Crystal; Space group; Theory; Cell volume per atom [Å^3/atom]; experiment
hexagonal YAuGe; P63mc, no. 186; HSE06+D3; 19.8; volume 20.52 Å³/atom (diffraction)